DFT-r2SCAN gives BaMg2GaO4F in I4/mcm a formation energy of -2.72 eV/atom.

EV93 predicts that C18H16N2O4 in P-1 (at 3 GPa) (remark: doubtful) has an electron effective mass m* of 2.94 m0.

MACE-MPA-0 (machine-learned potential) predicts that Be2Hg3SSe4 in R3m has a formation energy of -0.29 eV/atom.

DFT-HSE06 gives HfCoGe2 in P4/nmm a formation energy of -0.39 eV/atom.

DFT-PBEsol predicts that BaTa2Se2S4 in Cm has a theoretical lowest direct band-gap energy E_dir of 0.970 eV.

rev-vdW-DF2 predicts that W3PtS6Se2 in P3m1 has a density of states N(E) averaged over approximately EF ± 0.4 eV of 0.390 states/eV per atom.

DFT-PBEsol gives Si2CP4 in Aea2 a density of states N(E) averaged over approximately EF ± 0.4 eV of 0.156 states/eV per atom.

HSE12s predicts that Lu4Co2Sn5 in C2/m has a density of states N(E) averaged over approximately EF ± 0.4 eV of 0.390 states/eV per atom.

LDA (VWN) gives ZnAu2Ga in P63/mmc a density of states N(E) averaged over approximately EF ± 0.2 eV of 0.196 states/eV per atom.

GAM predicts that HfZrTi2Te8 in P2/m has a density of states N(E) averaged over approximately EF ± 0.4 eV of 0.466 states/eV per atom.

PBEsol+DMFT gives HMnOI in Pmc21 (-1% biaxial strain in the (010) plane) a maximum PM-phase persistent d-shell moment of 4.881 Bohr magnetons and a largest instantaneous d-shell magnetic moment of 4.893 Bohr magnetons.

DFT-HSE06 gives LuCu2GeP in I4mm (remark: doubtful: it includes the strain energy of another functional's geometry) a formation energy of -0.52 eV/atom.

DFT-PBEsol predicts that Y4Co2Sn5 in C2/m has a formation energy of -0.67 eV/atom.

OFR2 predicts that Cu2SnO4 in C2/m (on the lattice of Cd2SnO4) has a density of states N(E) averaged over approximately EF ± 0.2 eV of 0.901 states/eV per atom.

DFT-HSE06 predicts that SnGeSTe in Pm (+3% uniaxial strain along [010], other dimensions held) has an electron effective mass m* of 0.25 m0.

LC-ωPBE predicts that dibarium pyrophosphate (Ba2P2O7) in C2/m has a theoretical lowest direct band-gap energy E_dir of 12.26 eV and a median optical excitation energy of 20.34 eV.

DFT-PBEsol gives AgIrPt4Al8 in P2/m a bulk modulus B0 of 165 GPa.

rev-vdW-DF2 gives C26H10F4S4 in P21/c (at 0.5 GPa) a volume per atom of 10.8 Å³/atom. Measurements on C26H10F4S4 (P21/c) at ambient pressure find a volume of 11.46 Å³/atom (113 K, diffraction).

DFT-HSE06 gives AgInTeSe in Pc (P1 order with 50% unlike pairs) an energy relative to the ordered I212121 structure of 5.172 meV per atom.

DFT-r2SCAN predicts that ZrW2HfC4 in C2/m (on the lattice of ZrW2TaC4) has a nearest-neighbor distance averaged over all atoms of 2.204 Å and a mean distance between the hafnium site and the 6 closest atoms of 2.266 Å.

DFT-r2SCAN predicts that Sc2CrCo3 in R-3m has a density of states N(E) averaged over approximately EF ± 0.2 eV of 0.713 states/eV per atom, a polycrystalline shear modulus in the Voigt-Reuss-Hill approximation of 71.11 GPa, a Young's modulus (Voigt–Reuss–Hill average) of 187.5 GPa, an elastic stiffness c11 of 295.0 GPa, an elastic stiffness c12 of 92.80 GPa and an elastic stiffness c13 of 114.9 GPa.

GW (G₀W₀@r²SCAN) predicts that Na2SeS in P63mc (+1.6% biaxial strain in the (10-10) plane) has a theoretical lowest direct band-gap energy E_dir of 2.685 eV.

DFT-HSE06 predicts that W5MoNi2 in P-4m2 has a density of states N(E) averaged over approximately EF ± 0.2 eV of 0.758 states/eV per atom.

PET-OMat-S (machine-learned potential) gives RuIr2Si2 in P-3m1 a formation energy of -0.53 eV/atom.

DFT-HSE06 predicts that Cs2ScI5 in P4/mmm (+1.5% uniaxial strain along [001]) has an average strain perpendicular to the loading direction of -0.303 %.

TASK predicts that Ga4Al3N2As5 in Imm2 has a theoretical band gap of 0.65 eV.

DFT-r2SCAN gives Mo3Al4 in I4/mmm a theoretical band gap of 0.00 eV.

DFT-PBEsol gives In3Ag2Co2Sb3 in P3m1 (-3.6% uniaxial strain along [1-100]) a volume per atom of 20.5 Å³/atom.

DFT-r2SCAN predicts that IrCu4Al2 in R-3m (remark: doubtful: it includes the strain energy of another functional's geometry) has a formation energy of -0.17 eV/atom.

DFT-PBEsol gives LaAuZn in Pnma a transverse elastic wave velocity in the polycrystal of 1.592 km s⁻¹ and a ΘD (elastic) of 190.8 K.

DFT-PBEsol gives NaScAs2O7 in C2 (+1% biaxial strain in the (001) plane) an E_strained − E_unstrained of 0.881 meV per atom and an average in-plane normal stress (+ tensile, − compressive) of 1.216 GPa.

HSE06@PBE predicts that MgZn5S3Te3 in P3m1 (+1.5% uniaxial strain along [11-20]) has a theoretical lowest direct band-gap energy E_dir of 1.256 eV.